Relaxed structures from a DFT study of Na on Sc's site in Sc2O3 (Ia-3)

They can include metastable forms and reference structures, such as a clean host or a free molecule. Learned potentials proposed many of the starting structures, and made any amorphous part.

A periodic cell (NaO96Sc63, charge +1, atomic moments summing to 0.8 μB), relaxed in r2SCAN:
160
Lattice="-9.8336 -9.8336 0 -9.8336 0 -9.8336 0 -9.8336 -9.8336" pbc="T T T"
Na -19.36 -19.338 -19.266
O -11.284 -11.136 -18.626
O -13.807 -13.333 -18.375
O -16.017 -15.653 -18.261
Sc -12.645 -14.739 -17.221
Sc -11.953 -9.825 -17.217
Sc -14.758 -12.29 -16.853
Sc -9.868 -7.357 -16.835
O -8.562 -8.898 -16.174
O -16.058 -13.798 -16.124
O -13.482 -10.771 -16.134
O -15.695 -18.262 -16.036
O -13.818 -16.139 -16.045
O -10.776 -11.231 -16.011
O -18.276 -16.026 -15.677
O -13.369 -13.461 -15.688
O -11.225 -8.542 -15.635
Sc -14.78 -19.659 -14.781
Sc -12.293 -16.858 -14.774
Sc -14.757 -14.752 -14.757
Sc -9.85 -9.844 -14.751
Sc -7.386 -7.726 -14.752
Sc -9.832 -4.931 -14.757
Sc -17.229 -12.636 -14.732
Sc -12.302 -11.941 -14.749
O -13.368 -18.394 -13.848
O -16.142 -16.05 -13.812
O -11.247 -13.477 -13.81
O -8.452 -11.133 -13.814
O -13.376 -8.543 -13.811
O -10.759 -16.146 -13.484
O -15.72 -13.368 -13.456
O -13.855 -11.23 -13.458
O -8.894 -8.442 -13.472
O -10.781 -6.302 -13.463
O -13.46 -15.707 -13.369
O -8.552 -13.82 -13.38
O -6.203 -8.901 -13.357
O -18.417 -13.802 -13.345
O -11.142 -10.79 -13.338
Sc -14.737 -17.22 -12.653
Sc -9.846 -12.313 -12.645
Sc -2.9 -9.924 -12.399
Sc -16.878 -14.778 -12.304
Sc -11.94 -14.781 -12.308
Sc -12.67 -9.842 -12.301
Sc -7.734 -9.845 -12.304
Sc -11.96 -4.924 -12.289
Sc -9.671 -17.1 -11.985
Sc -9.847 -7.386 -11.957
Sc -14.791 -12.311 -11.944
Sc -4.929 -12.307 -11.942
O -8.531 -15.588 -11.222
O -13.479 -13.828 -11.25
O -16.256 -10.849 -11.16
O -6.208 -10.767 -11.233
O -11.149 -8.892 -11.243
O -3.819 -8.46 -11.16
O -8.551 -5.879 -11.246
O -10.797 -13.405 -11.12
O -8.906 -11.246 -11.131
O -13.844 -8.439 -11.134
O -5.846 -6.356 -11.128
O -10.703 -3.454 -11.133
O -11.183 -16.19 -10.826
O -16.141 -13.511 -10.767
O -6.299 -13.446 -10.776
O -13.44 -11.126 -10.783
O -3.531 -11.125 -10.812
O -8.461 -8.563 -10.787
O -11.243 -6.191 -10.79
Sc -9.852 -9.842 -9.86
Sc -12.306 -7.719 -9.851
Sc -4.931 -4.942 -9.851
Sc -7.333 -16.8 -9.837
Sc -9.851 -14.769 -9.81
Sc -4.891 -14.723 -9.832
Sc -12.328 -12.653 -9.85
Sc -7.384 -11.943 -9.843
Sc -14.783 -9.792 -9.847
Sc -4.914 -9.843 -9.841
Sc -7.394 -7.045 -9.849
Sc -9.835 -4.929 -9.843
Sc -12.263 -2.756 -9.802
Sc -2.523 -7.663 -9.723
Sc -17.032 -12.038 -9.617
O -8.455 -13.476 -8.903
O -11.252 -11.133 -8.935
O -6.329 -8.558 -8.921
O -16.172 -8.535 -8.883
O -13.357 -6.201 -8.9
O -3.548 -6.198 -8.887
O -8.439 -3.683 -8.925
O -13.837 -13.379 -8.555
O -5.859 -11.228 -8.552
O -10.795 -8.446 -8.57
O -8.911 -6.333 -8.567
O -8.886 -16.158 -8.543
O -11.15 -13.825 -8.451
O -15.576 -11.212 -8.519
O -8.561 -10.782 -8.46
O -13.487 -8.891 -8.467
O -6.224 -5.869 -8.453
O -11.122 -4.003 -8.471
O -3.701 -8.906 -8.428
O -1.125 -8.266 -8.446
O -8.395 -1.124 -8.367
Sc -9.846 -12.3 -7.755
Sc -14.756 -7.359 -7.726
Sc -4.962 -7.386 -7.716
Sc -9.855 -2.437 -7.743
Sc -7.727 -14.745 -7.37
Sc -16.856 -9.836 -7.351
Sc -11.957 -9.835 -7.419
Sc -7.04 -9.846 -7.4
Sc -7.75 -4.936 -7.385
Sc -2.824 -4.925 -7.368
Sc -9.854 -7.378 -7.052
Sc -4.907 -2.481 -7.003
O -10.775 -11.227 -6.26
O -13.469 -10.772 -6.336
O -8.56 -8.903 -6.347
O -11.133 -5.86 -6.328
O -1.305 -5.832 -6.294
O -6.221 -3.986 -6.33
O -8.909 -13.342 -6.202
O -5.878 -8.447 -6.219
O -3.995 -6.322 -6.208
O -8.91 -3.536 -6.224
O -11.239 -8.552 -5.884
O -8.456 -6.214 -5.878
O -3.54 -3.65 -5.871
O -6.31 -1.297 -5.856
O -6.354 -11.112 -5.84
Sc -12.325 -11.938 -5.003
Sc -9.848 -9.824 -4.973
Sc -7.384 -7.709 -4.966
Sc -4.916 -9.836 -4.934
Sc -2.466 -7.028 -4.913
Sc -9.849 -4.905 -4.945
Sc -4.938 -4.928 -4.929
Sc -7.402 -2.812 -4.939
O -6.326 -6.205 -3.989
O -1.431 -3.626 -4.004
O -8.492 -11.125 -3.833
O -11.228 -10.769 -3.685
O -8.909 -8.412 -3.705
O -4.026 -1.415 -3.667
O -5.862 -3.52 -3.646
O -6.203 -8.882 -3.539
O -3.637 -5.844 -3.526
Sc -9.986 -12.317 -2.92
Sc -4.921 -7.352 -2.817
Sc -7.688 -9.699 -2.499
Sc -7.005 -4.881 -2.475
O -9.925 -10.398 -1.591
O -10.762 -9.343 -1.604
O -3.606 -3.965 -1.394
O -5.827 -6.266 -1.3
O -8.262 -8.381 -1.099

A periodic cell (NaO48Sc31, charge +2, atomic moments summing to 1.7 μB), relaxed in r2SCAN with forces of up to 0.15 eV/Å left:
80
Lattice="0 0 -9.8336 0 9.8336 0 9.8336 0 0" pbc="T T T"
Sc 0.013 4.876 -9.814
Sc 4.936 4.898 -9.829
Sc 7.346 6.99 -9.832
Sc 7.309 2.187 -9.731
Sc 2.664 7.622 -9.633
Na 0.353 0.369 -9.411
O 3.501 1.277 -8.899
O 6.307 3.642 -8.867
O 1.426 6.117 -8.914
O 8.304 8.556 -8.734
O 0.951 3.477 -8.55
O 8.692 1.557 -8.451
O 8.549 5.86 -8.463
O 5.853 6.293 -8.539
O 4.11 8.449 -8.521
O 6.117 0.95 -8.437
O 3.651 3.986 -8.425
O 1.444 8.688 -8.393
Sc 4.878 2.466 -7.692
Sc 0.086 7.325 -7.741
Sc 2.128 4.878 -7.361
Sc 7.032 4.915 -7.357
Sc 2.825 9.813 -7.368
Sc 7.65 0.122 -7.331
Sc 9.807 2.481 -7.016
Sc 4.928 7.348 -6.989
O 1.276 0.921 -6.378
O 8.546 3.997 -6.293
O 3.617 5.853 -6.288
O 8.859 8.424 -6.333
O 6.174 8.902 -6.296
O 3.965 1.389 -6.198
O 5.861 3.509 -6.194
O 0.946 6.312 -6.2
O 1.398 3.629 -5.852
O 6.295 6.179 -5.862
O 8.46 1.288 -5.794
O 3.494 8.54 -5.831
Sc 0.021 0.001 -4.968
Sc 2.463 2.123 -4.951
Sc 7.329 7.713 -4.995
Sc 7.385 2.809 -4.909
Sc 0.013 4.901 -4.923
Sc 4.912 4.895 -4.92
Sc 2.454 7.022 -4.886
Sc 4.891 9.832 -4.934
O 6.302 1.266 -4
O 3.534 3.611 -3.974
O 8.406 6.187 -3.995
O 1.345 8.525 -3.823
O 0.938 1.399 -3.711
O 8.459 8.875 -3.706
O 8.923 3.523 -3.634
O 3.974 6.292 -3.619
O 5.801 8.409 -3.639
O 3.65 0.945 -3.516
O 6.223 3.965 -3.517
O 1.267 5.858 -3.517
Sc 9.687 7.321 -2.907
Sc 4.95 2.457 -2.806
Sc 6.949 9.728 -2.571
Sc 2.162 0.112 -2.493
Sc 2.828 4.913 -2.471
Sc 7.737 4.866 -2.462
Sc 0.167 2.54 -2.15
Sc 4.895 7.331 -2.099
O 8.912 0.443 -1.573
O 9.747 9.218 -1.546
O 1.311 4.049 -1.394
O 6.237 5.835 -1.389
O 6.019 1.356 -1.323
O 4.035 3.508 -1.289
O 8.948 6.327 -1.285
O 3.458 8.813 -1.33
O 1.573 1.427 -1.109
O 8.49 3.487 -0.993
O 6.293 8.526 -0.955
O 3.565 6.159 -0.927
Sc 4.915 0.03 -0.011
Sc 2.504 2.832 -0.012

A periodic cell (NaO48Sc31, charge +3, atomic moments summing to 2.5 μB), relaxed in r2SCAN with forces of up to 0.37 eV/Å left:
80
Lattice="0 0 -9.8336 0 9.8336 0 9.8336 0 0" pbc="T T T"
Sc 2.517 2.881 -9.832
Sc 0.002 4.883 -9.806
Sc 4.941 4.909 -9.833
Sc 7.35 6.991 -9.83
Sc 7.287 2.198 -9.742
Sc 2.658 7.616 -9.639
Na 0.335 0.378 -9.399
O 3.476 1.268 -8.932
O 6.303 3.651 -8.862
O 1.427 6.111 -8.912
O 8.306 8.56 -8.724
O 0.95 3.473 -8.554
O 8.551 5.862 -8.462
O 5.86 6.296 -8.546
O 4.102 8.45 -8.525
O 6.095 0.957 -8.43
O 8.665 1.569 -8.447
O 3.647 3.993 -8.419
O 1.435 8.69 -8.401
Sc 4.878 2.492 -7.687
Sc 0.088 7.32 -7.738
Sc 7.039 4.925 -7.354
Sc 2.811 9.793 -7.359
Sc 7.633 0.122 -7.313
Sc 2.121 4.881 -7.344
Sc 9.807 2.482 -7.006
Sc 4.935 7.345 -6.998
O 1.275 0.916 -6.361
O 8.545 3.995 -6.287
O 3.618 5.856 -6.292
O 8.859 8.422 -6.336
O 6.176 8.899 -6.298
O 3.959 1.393 -6.222
O 5.863 3.506 -6.198
O 0.948 6.316 -6.194
O 6.292 6.174 -5.86
O 8.461 1.29 -5.79
O 1.395 3.624 -5.847
O 3.494 8.536 -5.834
Sc 2.468 2.127 -4.952
Sc 7.331 7.701 -4.992
Sc 0.012 9.819 -4.968
Sc 7.379 2.809 -4.905
Sc 0.014 4.907 -4.928
Sc 4.912 4.895 -4.916
Sc 2.459 7.017 -4.888
Sc 4.895 9.829 -4.943
O 6.3 1.265 -4.004
O 3.534 3.609 -3.975
O 8.408 6.183 -3.985
O 1.347 8.527 -3.827
O 0.939 1.401 -3.681
O 8.462 8.868 -3.702
O 8.933 3.516 -3.629
O 3.978 6.29 -3.625
O 5.804 8.412 -3.644
O 3.651 0.94 -3.528
O 6.222 3.963 -3.516
O 1.262 5.857 -3.504
Sc 9.69 7.319 -2.899
Sc 4.949 2.46 -2.807
Sc 6.955 9.73 -2.576
Sc 2.192 0.073 -2.513
Sc 2.834 4.916 -2.482
Sc 7.726 4.869 -2.46
Sc 0.136 2.542 -2.159
Sc 4.9 7.325 -2.111
O 8.936 0.453 -1.573
O 9.78 9.23 -1.55
O 1.309 4.022 -1.402
O 6.237 5.839 -1.39
O 6.013 1.352 -1.329
O 4.032 3.517 -1.288
O 8.947 6.327 -1.278
O 3.467 8.816 -1.331
O 1.621 1.423 -1.094
O 8.484 3.486 -0.992
O 6.301 8.523 -0.96
O 3.565 6.16 -0.934
Sc 4.929 0.009 -0.026

A periodic cell (NaO96Sc63, charge -2), relaxed in r2SCAN:
160
Lattice="-9.8336 -9.8336 0 -9.8336 0 -9.8336 0 -9.8336 -9.8336" pbc="T T T"
O -11.345 -11.198 -18.595
O -13.823 -13.367 -18.372
O -16.028 -15.682 -18.266
Sc -12.644 -14.753 -17.211
Sc -11.934 -9.817 -17.237
Sc -14.736 -12.285 -16.855
Sc -9.858 -7.385 -16.871
O -16.032 -13.811 -16.141
O -13.462 -10.766 -16.13
O -8.543 -8.886 -16.141
O -15.682 -18.266 -16.028
O -13.811 -16.142 -16.032
O -10.756 -11.221 -15.996
O -18.266 -16.028 -15.683
O -13.348 -13.458 -15.684
O -11.215 -8.54 -15.634
Sc -17.211 -12.644 -14.753
Sc -12.283 -11.927 -14.751
Sc -9.83 -9.826 -14.754
Sc -7.377 -7.723 -14.759
Sc -12.284 -16.855 -14.736
Sc -14.745 -14.745 -14.745
O -13.367 -18.372 -13.823
O -16.141 -16.032 -13.811
O -11.223 -13.454 -13.809
O -8.432 -11.122 -13.806
O -13.361 -8.543 -13.807
O -10.765 -16.13 -13.462
O -15.684 -13.348 -13.458
O -13.809 -11.223 -13.454
O -8.887 -8.434 -13.455
O -10.772 -6.31 -13.458
O -18.372 -13.824 -13.367
O -8.543 -13.808 -13.361
O -6.209 -8.895 -13.357
O -13.458 -15.685 -13.348
O -11.117 -10.767 -13.338
Sc -14.752 -17.212 -12.644
Sc -9.832 -12.29 -12.645
Sc -11.926 -14.751 -12.283
Sc -16.854 -14.736 -12.285
Sc -12.644 -9.832 -12.29
Sc -7.724 -9.833 -12.294
Sc -2.796 -9.809 -12.282
Sc -11.944 -4.908 -12.29
Sc -9.816 -17.237 -11.934
Sc -14.75 -12.283 -11.927
Sc -4.908 -12.29 -11.944
Sc -9.834 -7.373 -11.942
O -11.198 -18.596 -11.345
O -8.539 -15.635 -11.215
O -13.454 -13.81 -11.223
O -18.595 -11.345 -11.198
O -15.996 -10.756 -11.222
O -6.212 -10.779 -11.234
O -11.12 -8.896 -11.224
O -8.544 -5.862 -11.235
O -10.766 -13.338 -11.117
O -8.896 -11.225 -11.12
O -4.032 -8.452 -11.127
O -13.805 -8.432 -11.122
O -5.859 -6.306 -11.124
O -10.781 -3.525 -11.123
O -11.221 -15.997 -10.756
O -16.129 -13.462 -10.765
O -6.309 -13.458 -10.772
O -13.337 -11.118 -10.767
O -3.525 -11.124 -10.782
O -8.441 -8.547 -10.771
O -11.233 -6.213 -10.78
Sc -7.385 -16.871 -9.858
Sc -2.43 -7.733 -9.85
Sc -9.826 -14.754 -9.831
Sc -12.289 -12.645 -9.832
Sc -17.236 -11.934 -9.817
Sc -7.373 -11.942 -9.834
Sc -14.754 -9.831 -9.826
Sc -9.833 -9.834 -9.834
Sc -4.912 -9.837 -9.841
Sc -12.293 -7.725 -9.833
Sc -7.377 -7.023 -9.836
Sc -9.84 -4.913 -9.836
Sc -4.916 -4.917 -9.834
Sc -12.282 -2.797 -9.809
O -8.433 -13.455 -8.887
O -11.225 -11.12 -8.896
O -16.141 -8.543 -8.885
O -6.329 -8.549 -8.9
O -13.357 -6.21 -8.895
O -3.537 -6.205 -8.902
O -8.446 -3.671 -8.911
O -8.885 -16.142 -8.544
O -13.808 -13.361 -8.543
O -15.634 -11.215 -8.54
O -5.861 -11.235 -8.545
O -10.771 -8.442 -8.547
O -1.071 -8.323 -8.47
O -8.9 -6.33 -8.55
O -11.127 -4.033 -8.452
O -11.122 -13.805 -8.432
O -8.547 -10.772 -8.442
O -13.455 -8.888 -8.433
O -3.671 -8.911 -8.445
O -6.213 -5.858 -8.444
O -8.469 -1.072 -8.322
Sc -9.832 -12.294 -7.725
Sc -14.759 -7.377 -7.723
Sc -4.917 -7.384 -7.74
Sc -9.85 -2.431 -7.733
Sc -7.722 -14.759 -7.377
Sc -16.871 -9.858 -7.385
Sc -11.942 -9.834 -7.373
Sc -7.023 -9.835 -7.377
Sc -7.74 -4.917 -7.384
Sc -2.812 -4.931 -7.382
Sc -9.835 -7.378 -7.022
Sc -4.914 -2.456 -7.023
O -13.457 -10.773 -6.31
O -8.549 -8.9 -6.329
O -11.124 -5.859 -6.306
O -1.294 -5.843 -6.3
O -6.209 -3.983 -6.319
O -8.894 -13.358 -6.209
O -10.779 -11.234 -6.212
O -5.857 -8.444 -6.212
O -3.983 -6.319 -6.209
O -8.902 -3.538 -6.205
O -6.306 -11.124 -5.86
O -11.235 -8.545 -5.862
O -8.444 -6.213 -5.858
O -3.525 -3.635 -5.856
O -6.3 -1.295 -5.844
Sc -12.29 -11.945 -4.908
Sc -9.836 -9.841 -4.913
Sc -4.916 -9.834 -4.917
Sc -7.383 -7.74 -4.916
Sc -2.456 -7.023 -4.914
Sc -9.833 -4.917 -4.917
Sc -4.922 -4.922 -4.922
Sc 0 -4.917 -4.917
Sc -7.382 -2.812 -4.931
Sc -4.916 0 -4.917
O -8.451 -11.128 -4.033
O -6.319 -6.209 -3.983
O -1.4 -3.639 -3.984
O -8.911 -8.446 -3.671
O -5.856 -3.525 -3.635
O -3.985 -1.401 -3.639
O -11.123 -10.782 -3.526
O -6.205 -8.902 -3.537
O -3.635 -5.857 -3.526
Sc -9.808 -12.282 -2.796
Sc -4.93 -7.383 -2.812
Sc -7.022 -4.914 -2.456
Sc -7.732 -9.851 -2.43
O -3.639 -3.985 -1.401
O -5.843 -6.3 -1.295
O -8.322 -8.47 -1.071
Sc -4.917 -4.917 0
Na 0 0 0

A periodic cell (NaO96Sc63), relaxed in r2SCAN:
160
Lattice="-9.8336 -9.8336 0 -9.8336 0 -9.8336 0 -9.8336 -9.8336" pbc="T T T"
O -11.331 -11.148 -18.592
O -13.838 -13.378 -18.371
O -16.176 -15.73 -18.289
Sc -12.653 -14.766 -17.215
Sc -12.006 -9.959 -17.14
Sc -14.74 -12.301 -16.856
Sc -9.831 -7.37 -16.642
O -16.02 -13.802 -16.132
O -13.476 -10.798 -16.128
O -8.544 -8.902 -16.096
O -15.688 -18.279 -16.024
O -13.832 -16.147 -16.039
O -10.771 -11.26 -15.968
O -18.237 -16.016 -15.745
O -13.353 -13.471 -15.68
O -11.24 -8.563 -15.748
Sc -12.286 -16.871 -14.758
Sc -14.733 -14.758 -14.726
Sc -17.208 -12.62 -14.715
Sc -12.29 -11.966 -14.709
Sc -9.821 -9.871 -14.725
Sc -14.765 -9.837 -14.73
Sc -7.347 -7.746 -14.733
O -13.367 -18.377 -13.82
O -16.154 -16.036 -13.814
O -11.212 -13.459 -13.816
O -8.43 -11.129 -13.803
O -13.341 -8.555 -13.821
O -10.774 -16.136 -13.489
O -15.684 -13.353 -13.454
O -13.808 -11.23 -13.451
O -8.895 -8.447 -13.452
O -10.76 -6.321 -13.458
O -13.468 -15.695 -13.359
O -8.543 -13.823 -13.362
O -6.21 -8.902 -13.351
O -18.374 -13.818 -13.348
O -11.112 -10.777 -13.329
Sc -14.762 -17.213 -12.651
Sc -9.813 -12.295 -12.649
Sc -16.858 -14.741 -12.271
Sc -11.958 -14.732 -12.331
Sc -12.638 -9.837 -12.279
Sc -7.715 -9.843 -12.273
Sc -2.785 -9.818 -12.297
Sc -11.948 -4.919 -12.271
Sc -9.816 -17.234 -11.971
Sc -14.757 -12.284 -11.924
Sc -4.902 -12.297 -11.945
Sc -9.83 -7.384 -11.927
O -11.197 -18.583 -11.328
O -8.535 -15.643 -11.188
O -13.462 -13.805 -11.228
O -18.593 -11.349 -11.196
O -15.995 -10.758 -11.223
O -6.191 -10.779 -11.206
O -11.115 -8.907 -11.215
O -8.539 -5.876 -11.226
O -10.78 -13.323 -11.132
O -8.875 -11.252 -11.113
O -13.804 -8.439 -11.127
O -4.025 -8.436 -11.129
O -5.851 -6.305 -11.123
O -10.789 -3.529 -11.112
O -11.254 -15.958 -10.836
O -16.135 -13.463 -10.76
O -6.315 -13.466 -10.774
O -13.338 -11.12 -10.764
O -3.507 -11.124 -10.785
O -8.428 -8.566 -10.756
O -11.235 -6.218 -10.769
Sc -7.34 -16.947 -9.951
Sc -2.478 -7.646 -9.968
Sc -9.889 -14.697 -9.922
Na -19.639 -9.842 -9.864
Sc -4.937 -14.754 -9.834
Sc -14.757 -14.738 -9.831
Sc -12.309 -12.637 -9.828
Sc -7.361 -11.963 -9.829
Sc -17.236 -11.936 -9.813
Sc -14.749 -9.845 -9.826
Sc -9.832 -9.85 -9.826
Sc -4.873 -9.849 -9.836
Sc -12.301 -7.731 -9.829
Sc -7.359 -7.039 -9.831
Sc -9.834 -4.923 -9.829
Sc -12.279 -2.798 -9.806
O -8.438 -13.566 -8.873
O -11.22 -11.134 -8.891
O -16.149 -8.568 -8.894
O -6.25 -8.56 -8.9
O -13.41 -6.217 -8.896
O -3.523 -6.182 -8.914
O -8.446 -3.673 -8.905
O -9.309 -16.575 -8.753
O -10.404 -17.615 -8.735
O -10.772 -8.455 -8.552
O -8.885 -6.338 -8.553
O -13.803 -13.358 -8.537
O -15.639 -11.221 -8.533
O -5.833 -11.239 -8.544
O -3.458 -8.849 -8.477
O -11.135 -4.016 -8.451
O -11.118 -13.826 -8.448
O -8.53 -10.823 -8.439
O -13.466 -8.886 -8.426
O -6.193 -5.876 -8.434
O -8.481 -1.062 -8.316
Sc -9.84 -12.307 -7.719
Sc -14.785 -7.392 -7.723
Sc -4.875 -7.378 -7.744
Sc -9.835 -2.447 -7.727
Sc -16.871 -9.877 -7.376
Sc -11.946 -9.839 -7.376
Sc -7.005 -9.842 -7.381
Sc -7.729 -4.928 -7.386
Sc -2.804 -4.916 -7.377
Sc -7.649 -14.666 -7.293
Sc -9.831 -7.386 -7.036
Sc -4.911 -2.457 -7.018
O -13.457 -10.775 -6.304
O -8.535 -8.907 -6.35
O -11.129 -5.87 -6.326
O -1.286 -5.83 -6.26
O -6.203 -3.988 -6.316
O -8.881 -13.337 -6.182
O -10.781 -11.247 -6.217
O -5.826 -8.454 -6.223
O -3.967 -6.315 -6.213
O -8.891 -3.542 -6.207
O -6.299 -11.129 -5.858
O -11.232 -8.555 -5.869
O -8.443 -6.218 -5.864
O -3.519 -3.638 -5.853
O -6.299 -1.303 -5.838
Sc -12.29 -11.948 -4.911
Sc -9.833 -9.842 -4.931
Sc -7.377 -7.739 -4.935
Sc -2.477 -7.014 -4.9
Sc -9.831 -4.931 -4.935
Sc -4.923 -4.919 -4.923
Sc -0.009 -4.877 -4.877
Sc -7.374 -2.824 -4.932
Sc -4.909 -0.014 -4.915
O -8.457 -11.127 -4.031
O -6.313 -6.214 -3.985
O -1.403 -3.642 -3.97
O -8.909 -8.443 -3.696
O -5.852 -3.531 -3.631
O -3.98 -1.406 -3.634
O -11.119 -10.776 -3.528
O -6.197 -8.905 -3.547
O -3.628 -5.865 -3.529
Sc -9.819 -12.276 -2.778
Sc -4.918 -7.391 -2.823
Sc -7.723 -9.873 -2.456
Sc -7.023 -4.916 -2.467
O -3.647 -3.996 -1.382
O -5.839 -6.32 -1.306
O -8.32 -8.493 -1.122

A periodic cell (NaO96Sc63, charge +2, atomic moments summing to 1.7 μB), relaxed in r2SCAN:
160
Lattice="-9.8336 -9.8336 0 -9.8336 0 -9.8336 0 -9.8336 -9.8336" pbc="T T T"
Na -19.306 -19.275 -19.243
O -11.364 -11.12 -18.553
O -13.814 -13.354 -18.382
O -16.019 -15.666 -18.267
Sc -12.648 -14.753 -17.22
Sc -12.019 -9.72 -17.153
Sc -14.774 -12.297 -16.86
Sc -9.862 -7.343 -16.842
O -8.564 -8.905 -16.199
O -13.815 -16.146 -16.054
O -16.061 -13.804 -16.134
O -10.813 -11.245 -16.115
O -13.499 -10.766 -16.129
O -15.693 -18.272 -16.046
O -18.276 -16.034 -15.686
O -13.378 -13.468 -15.702
O -11.221 -8.539 -15.624
Sc -12.292 -16.866 -14.782
Sc -19.662 -14.764 -14.764
Sc -14.763 -14.762 -14.764
Sc -12.333 -11.958 -14.759
Sc -9.825 -9.837 -14.767
Sc -7.378 -7.73 -14.766
Sc -17.233 -12.641 -14.736
O -13.363 -18.4 -13.851
O -16.143 -16.059 -13.821
O -11.246 -13.48 -13.832
O -8.454 -11.139 -13.839
O -13.38 -8.547 -13.825
O -10.757 -16.147 -13.495
O -15.719 -13.375 -13.466
O -13.852 -11.241 -13.471
O -8.9 -8.459 -13.495
O -10.777 -6.306 -13.467
O -13.461 -15.714 -13.378
O -8.549 -13.822 -13.391
O -11.138 -10.794 -13.402
O -6.203 -8.906 -13.367
O -18.418 -13.808 -13.348
Sc -14.736 -17.226 -12.659
Sc -9.845 -12.319 -12.663
Sc -2.89 -9.926 -12.404
Sc -16.875 -14.783 -12.314
Sc -11.941 -14.783 -12.32
Sc -7.727 -9.855 -12.314
Sc -12.665 -9.845 -12.32
Sc -11.95 -4.939 -12.301
Sc -9.668 -17.102 -11.994
Sc -14.787 -12.319 -11.955
Sc -9.844 -7.397 -11.967
Sc -4.928 -12.314 -11.947
O -13.476 -13.832 -11.26
O -11.144 -8.906 -11.263
O -8.551 -5.884 -11.253
O -8.53 -15.592 -11.233
O -8.899 -11.254 -11.15
O -16.248 -10.854 -11.171
O -6.191 -10.774 -11.242
O -3.817 -8.47 -11.161
O -10.795 -13.407 -11.137
O -13.836 -8.449 -11.15
O -5.845 -6.36 -11.137
O -10.709 -3.466 -11.127
O -11.182 -16.195 -10.837
O -16.138 -13.517 -10.779
O -6.296 -13.454 -10.783
O -13.431 -11.131 -10.801
O -3.491 -11.132 -10.785
O -8.454 -8.57 -10.807
O -11.235 -6.201 -10.793
Sc -12.324 -12.656 -9.86
Sc -7.384 -11.951 -9.851
Sc -9.848 -9.853 -9.87
Sc -14.776 -9.799 -9.861
Sc -12.304 -7.731 -9.86
Sc -7.39 -7.055 -9.863
Sc -9.824 -4.948 -9.854
Sc -4.925 -4.944 -9.863
Sc -7.331 -16.807 -9.848
Sc -9.849 -14.768 -9.823
Sc -4.92 -9.843 -9.841
Sc -14.741 -4.912 -9.834
Sc -12.309 -2.834 -9.833
Sc -2.53 -7.651 -9.738
Sc -17.016 -12.044 -9.636
O -8.452 -13.483 -8.912
O -11.248 -11.138 -8.944
O -6.329 -8.564 -8.927
O -16.172 -8.545 -8.895
O -13.351 -6.209 -8.908
O -3.55 -6.197 -8.891
O -8.42 -3.702 -8.927
O -8.89 -16.169 -8.556
O -13.834 -13.381 -8.564
O -5.856 -11.233 -8.56
O -10.79 -8.455 -8.583
O -8.908 -6.341 -8.574
O -11.147 -13.83 -8.463
O -15.574 -11.217 -8.527
O -8.558 -10.788 -8.472
O -13.485 -8.9 -8.477
O -6.222 -5.873 -8.464
O -11.117 -3.964 -8.468
O -3.714 -8.891 -8.428
O -1.141 -8.274 -8.447
O -8.399 -1.135 -8.39
Sc -9.845 -12.305 -7.763
Sc -14.752 -7.372 -7.735
Sc -4.974 -7.376 -7.716
Sc -9.766 -2.496 -7.736
Sc -7.728 -14.748 -7.378
Sc -16.843 -9.844 -7.362
Sc -11.954 -9.842 -7.426
Sc -7.044 -9.849 -7.406
Sc -7.727 -4.962 -7.389
Sc -2.82 -4.923 -7.376
Sc -9.852 -7.389 -7.062
Sc -4.898 -2.486 -7.011
O -8.56 -8.907 -6.352
O -10.774 -11.233 -6.264
O -13.466 -10.777 -6.337
O -11.127 -5.859 -6.342
O -1.305 -5.836 -6.298
O -6.214 -3.994 -6.332
O -8.909 -13.348 -6.209
O -5.881 -8.448 -6.222
O -3.991 -6.326 -6.212
O -8.895 -3.537 -6.229
O -11.237 -8.556 -5.894
O -8.454 -6.216 -5.885
O -3.534 -3.652 -5.875
O -6.305 -1.304 -5.863
O -6.361 -11.118 -5.848
Sc -12.318 -11.941 -5.007
Sc -14.773 -9.831 -4.952
Sc -9.847 -9.83 -4.98
Sc -7.387 -7.712 -4.969
Sc -4.937 -9.839 -4.931
Sc -2.47 -7.018 -4.907
Sc -9.848 -4.92 -4.945
Sc -4.932 -4.932 -4.935
Sc -7.379 -2.818 -4.936
O -6.324 -6.207 -3.996
O -1.428 -3.629 -4.002
O -8.493 -11.131 -3.833
O -11.218 -10.769 -3.681
O -8.915 -8.421 -3.71
O -4.019 -1.418 -3.659
O -5.852 -3.523 -3.646
O -6.207 -8.883 -3.541
O -3.635 -5.846 -3.527
Sc -9.983 -12.322 -2.918
Sc -4.921 -7.358 -2.824
Sc -7.687 -9.707 -2.506
Sc -7.005 -4.888 -2.482
O -10.759 -9.377 -1.566
O -9.924 -10.433 -1.537
O -3.605 -3.978 -1.394
O -5.828 -6.276 -1.308
O -8.259 -8.382 -1.114
